Calculated properties

compound & space group & case & functional & remark & result & measured \\
\hline
Mg2Zn8Se2TeS7 & Pm & - & PBEsol+D3(BJ) & doubtful: it includes the strain energy of another functional's geometry & mixing enthalpy with respect to R3m MgZn4SeTe4 and R3m MgZn4SeS4 10.38 meV atom⁻¹ & - \\
Y3GaSe2(010) surface & No. 71 & 8.6 Å thick layer & DFT-PBEsol & - & density of states within about 0.2 eV of the Fermi energy 0.469 states/eV per atom & - \\
orthorhombic lanthanum manganese oxide & - & Ni on the Mn site, 1 of 8 replaced & DFT-r2SCAN & - & computed energy of the lowest unoccupied state relative to the highest occupied state 0.000 eV & - \\
AuCu6Sn5 & No. 6 & Ge on the Sn site (site 4 of 5), 1 of 10 replaced & PET-MAD-S 1.6 (machine-learned potential) & - & substitutional energy 0.17 eV & - \\
stishovite (silicon(IV) oxide) & No. 136 & - & DFT-PBEsol & - & E_f -2.81 eV/atom & formation enthalpy -874.4 kJ/mol (stishovite, 298 K) \\
Hf4Ta4Ga3Si & No. 3 & - & DFT-r2SCAN & - & Ga–neighbour distance averaged over the 10 closest atoms 2.721 Å; Si–neighbour distance averaged over the 10 closest atoms 2.697 Å & - \\
Sc5SnTe5(100) surface & No. 12 & 6.1 Å thick layer & SOGGA & - & density of states within about 0.2 eV of the Fermi energy 0.628 states/eV per atom & - \\
ZrMoS2Te2 & No. 156 & neutral vacant S site (next to 3 Mo), 24-atom supercell, referenced to the pure elements & r2SCAN-L & doubtful: it includes the strain energy of another functional's geometry & formation energy 3.28 eV & - \\
Sr5Bi2O2 & No. 123 & - & DFT-PBEsol & - & E_f -1.77 eV/atom & - \\
RuNi3Si4 & No. 146 & - & WC & - & density of states within about 0.4 eV of the Fermi energy 0.304 states/eV per atom & - \\
SrMg2CrN4 & No. 31 & S on the N site (site 1 of 3), 1 of 16 replaced & r2SCAN+rVV10 & - & substitutional energy -0.57 eV & - \\
Ti5Mn4Cu & P4/mmm & - & DFT-PBEsol & - & E_f -0.26 eV/atom & - \\
BiMnSe3(010) surface & No. 11 & 3.6 Å thick layer & HISS & - & net spin moment 0.80 μB per atom & - \\
Y2TaBiO8 & No. 119 & - & DFT-r2SCAN & doubtful & direction-averaged hole mass mh (harmonic mean) 2.103 m₀ & - \\
fergusonite terbium orthotantalate(010) surface & - & 5.5 Å thick layer & DFT-HSE06 & - & E_vac − E_VBM 8.05 eV & - \\
AlB3As4 & No. 160 & - & SG4 & - & computed energy gap 0.00 eV & - \\
Zr5Ir3 & No. 193 & Au on the Ir site, dopant: Au, 8.33% & vdW-DF-cx & - & density of states within about 0.4 eV of the Fermi energy 0.908 states/eV per atom & - \\
Y2Pd3AgAl4 & No. 21 & In on the Pd site (4-fold site), 1 of 9 replaced & DFT-r2SCAN & - & substitutional energy 0.81 eV & - \\
rhombohedral boron nitride & - & neutral H interstitial defect, 50-atom simulation cell & r2SCAN+rVV10 & - & maximum host-atom displacement 0.420 Å & - \\
ilmenite nickel titanium trioxide & - & Pb on the Ni site, 1 of 8 replaced & r2SCAN+rVV10 & not the ground state & net μ_spin per cell 14 μB; largest atomic spin magnetic moment 1.679 μB & - \\
CaMgGa2 & No. 123 & Al on the Mg site, 1 of 8 replaced & DFT-HSE06 & - & density of states within about 0.4 eV of the Fermi energy 0.294 states/eV per atom & - \\
rock-salt cadmium monosulfide & No. 225 & Er on the Cd site, 1 of 16 replaced & MACE-MPA-0 (machine-learned potential) & - & substitutional energy -3.83 eV & - \\
Tl2InWO3F3 & No. 146 & - & DFT-PBEsol & - & E_f -1.87 eV/atom & - \\
β-cobalt metal & - & - & DFT-r2SCAN & - & mean atomic volume 10.8 A^3/atom & volume 11.13 Å³/atom (diffraction) \\
CaPtSb & No. 62 & Si on the Sb site, 1 of 8 replaced & r2SCAN+SOC & doubtful: it includes the strain energy of another functional's geometry & substitutional energy 0.12 eV & - \\
SrIrIn2Ga2 & No. 51 & - & PET-OMat-S (machine-learned potential) & - & mean atomic volume 22.3 A^3/atom & - \\
Mg3PtAu2(101) surface & No. 123 & 9.1 Å thick layer & r2SCAN+SOC & doubtful: it includes the strain energy of another functional's geometry & E_surf 1.29 J m⁻² & - \\
MoCo3Si4 & R3 & - & DFT-r2SCAN & - & unit-cell parameter a 6.376 Å; c-axis lattice parameter 8.015 Å & - \\
chalcopyrite CGSe & - & Au on the Cu site, 1 of 10 replaced & DFT-PBEsol & - & substitutional energy 0.73 eV & - \\
Cs3MnF7 & No. 127 & K on the Cs site (10-fold site), 1 of 12 replaced & DFT-HSE06 & - & computed largest energy gap near the Fermi level 4.220 eV; computed energy of the lowest unoccupied state relative to the highest occupied state 4.220 eV; net μ_spin per cell 12 μB; largest atomic spin magnetic moment 2.661 μB & - \\
ZrTiGeSi3 & C2221 & neutral Zr-on-Ge antisite, 36-atom cell & AM05 & - & density of states within about 0.4 eV of the Fermi energy 0.421 states/eV per atom & - \\
FePd2Au & No. 123 & Al on the Fe site, 1 of 8 replaced & DFT-PBEsol & - & unit-cell parameter a 2.784 Å; c-axis lattice parameter 7.511 Å; mean dopant–neighbour distance over the 12 closest atoms 2.675 Å; relative change in mean atomic volume 0.299 % & - \\